First-principles data

Mg5ZnO6 (space group Cm) by PBEsol → cell volume per atom 11 A^3/atom
rhombohedral Ba2MgB6O12 (space group R-3, No. 148) by SevenNet-0 (machine-learned potential) → formation energy per atom -2.7 eV atom⁻¹
trigonal Ta5MoC3N3 (space group P3m1, No. 156), +2% uniaxial strain along [11-20], other dimensions held by revPBE → DOS within ~0.4 eV of EF 0.365 states/eV per atom
WReO6, atomically thin sheet, +1.2% biaxial strain in its plane by PET-MAD-S 1.6 (machine-learned potential) (remark: without LO-TO splitting) → ω_max(Γ) 1048 cm⁻¹
RbNa5S6 (space group Amm2) by PBE (remark: doubtful: it includes the strain energy of another functional's geometry) → formation energy per atom -0.8 eV atom⁻¹
hexagonal TaMoS2Te2 (space group P-6m2, No. 187) by r2SCAN → DOS within ~0.2 eV of EF 0.575 states/eV per atom
monoclinic Hf2ZrTiSi4 (space group Pm, No. 6), +0.75% biaxial strain in the (100) plane by PBE → DOS within ~0.2 eV of EF 0.251 states/eV per atom
Sn3Se4S2, atomically thin sheet, +2% uniaxial strain in its plane, at right angles to a shortest lattice vector, other dimensions held by PBE → CBM effective mass 0.36 m0
trigonal WMoPt3Al7 (space group P312, No. 149), -3% biaxial strain in the (11-20) plane by PBE → cell volume per atom 15 A^3/atom
monoclinic ordered Ge0.75Si1.25C (space group Pm, No. 6), +1.2% biaxial strain in the (100) plane by r2SCAN → cell volume per atom 14 A^3/atom
orthorhombic TaW (space group Cmme, No. 67), +1% biaxial strain in the (100) plane by r2SCAN → unit-cell edge length a 3.195 Å, b 4.667 Å, lattice parameter c 9.161 Å, density 17.74 g/cm^3, mean NN distance 2.746 Å, shortest Ta–neighbor distance in the first coordination shell 2.791 Å
TaW4Nb3 (space group Cmmm) by PET-MAD-S 1.6 (machine-learned potential) → softest optical mode frequency at q = 0 (negative if unstable) 33.46 cm⁻¹
rhombohedral CsBiF6 (space group R-3, No. 148), +1% biaxial strain in the (0001) plane by PBE → static relative permittivity 6
cubic Li3TaTe4 (space group Pm-3m, No. 221) by PET-OMat-S (machine-learned potential) → formation energy per atom 0.3 eV atom⁻¹
ZrWAlC (space group P-3m1), P3m1 order with 17% unlike pairs by r2SCAN → DOS within ~0.4 eV of EF 0.367 states/eV per atom, ΔE relative to the P-6m2 configuration -1.306 meV/atom
wurtzite AlAs (space group P6_3mc, No. 186) by HSE06@PBE → calculated Eg (direct) 2.491 eV [experiment: AlAs (zinc blende, F-43m): smallest direct gap = 2.9 eV (photoresponse of surface barrier contact)]
cubic Al4PN3 (space group P-43m, No. 215) by PBEsol → density 2.975 g/cm^3, mean NN distance 1.993 Å, unit-cell edge length a 4.657 Å, ⟨d⟩ from the N site to its 4 NNs 1.963 Å
Hf3ZrS6Se2 (space group Pm), +4.5% biaxial strain in the (001) plane by PBE+D3(BJ) → cell volume per atom 24 A^3/atom
A15 V3Pb (space group Pm-3n, No. 223) by PBEsol → cell volume per atom 15 A^3/atom [experiment: volume = 15.04 Å³/atom (diffraction)]
NbMo2 (space group I4/mmm) by PBE → c13 143.2 GPa, c33 394.0 GPa, c44 82.68 GPa, Poisson's ratio (Hill) 0.312, polycrystalline P-wave velocity 6.136 km/s, S-wave velocity of the polycrystalline material 3.208 km/s
trigonal VMoSe2 (space group P-3m1, No. 164) by MACE-MPA-0 (machine-learned potential) → GH 43.19 GPa, aggregate Young's modulus Y (VRH) 109.7 GPa, c11 78.91 GPa, c12 55.01 GPa, c13 104.4 GPa, c33 254.9 GPa
orthorhombic MgCd2ZnO4 (space group Amm2, No. 38), -2.4% biaxial strain in the (001) plane by MACE-MPA-0 (machine-learned potential) → cell volume per atom 14 A^3/atom
orthorhombic ScTiGa2 (space group Pmm2, No. 25) by PBEsol → DOS within ~0.2 eV of EF 1.110 states/eV per atom, ⟨vF⟩ 2.369 10⁵ m/s
h-BN, -1.5% biaxial strain in the (0001) plane by LDA → CBM effective mass 0.51 m0